First-principles data

As measured, PdSe (P42/mbc) has a volume of 19.50 Å³/atom (153 K, diffraction). rhombohedral PdSe in R-3m was studied in vdW-DF2, where its V/N equals 22.8 Å3/atom. Within r2SCAN meta-GGA, Pb5S2SeTe2 in I4mm is found to have a V/N of 31.2 Å3/atom. rhombohedral Ba₃NiO₄ in R-3c ((0001) plane strained biaxially by +0.5%) was studied in PET-OMat-S (machine-learned potential), where its V/N equals 19.3 Å3/atom. Within r2SCAN meta-GGA, rhombohedral In₅N₂P₂Sb in R3m (at a pressure of 1 GPa) is found to have a V/N of 22.7 Å3/atom.